Calculations on MgCdSn2P4 (space group I-4) with WC yield a calculated VBM–CBM gap of 0.79 eV.
With hybrid DFT (HSE06), we obtain for AlLiCa (space group P-62m) a calculated VBM–CBM gap of 0.00 eV.
Calculations on Cd3ZnSeTe3 (space group R3m) with DFT-PBEsol yield a calculated VBM–CBM gap of 0.15 eV.
With HISS, we obtain for Cu2ZnGeSe2Te2 (space group Fmm2) (on the lattice of Cu2CdGeSe2Te2) (remark: doubtful) a calculated VBM–CBM gap of 0.46 eV.
With hybrid DFT (HSE06), we obtain for ordered Ge0.5Si0.5O2 (space group Cmmm) ((001) plane strained biaxially by +2%, remaining dimensions unchanged) a calculated VBM–CBM gap of 4.78 eV.
Calculations on SrMg2P2 (space group I4/mmm) with DFT (LDA) yield a calculated VBM–CBM gap of 0.59 eV.
With r²SCAN+D4, we obtain for Ga3TeSe2 (space group Cm) (-1% (001) biaxial strain) a calculated VBM–CBM gap of 1.17 eV.
Calculations on RhIrRuW (space group Pmmm) (lattice fixed to that of WRuIrCo) with r²SCAN+rVV10 yield a calculated VBM–CBM gap of 0.00 eV.
With hybrid DFT (HSE06), we obtain for Ni2MnSc (space group P4/mmm) a calculated VBM–CBM gap of 0.00 eV.
Calculations on GaAl3AsSb3 (space group R3m) with GW (G₀W₀@r²SCAN) yield a calculated VBM–CBM gap of 1.09 eV.
With DFT (LDA), we obtain for wurtzite boron monoarsenide a calculated VBM–CBM gap of 1.09 eV. In experiments on BAs (cubic, F-43m), the band gap is 1.81 eV.
Calculations on Zr3V2NbN6 (space group P3m1) with hybrid DFT (HSE06) yield a calculated VBM–CBM gap of 0.00 eV.
Calculations on PtSrO3 (space group Imma) with hybrid DFT (HSE06) yield a calculated VBM–CBM gap of 1.40 eV.
With DFT-PBEsol, we obtain for paraelectric barium aluminum oxide (+3% strain along the [0001] axis, no transverse cell relaxation) a calculated VBM–CBM gap of 3.92 eV. When BaAl2O4 (P63) is measured, the optical gap is 6.5 eV (roughly, at 10 K, by ultraviolet excitation spectroscopy, on a powder).
Calculations on TiYPO (space group P4/nmm) (lattice fixed to that of YRuPO) with rSCAN yield a calculated VBM–CBM gap of 0.00 eV.
Calculations on Nb2Ti2N3 (space group I4/mmm) with hybrid DFT (HSE06) yield a calculated VBM–CBM gap of 0.00 eV.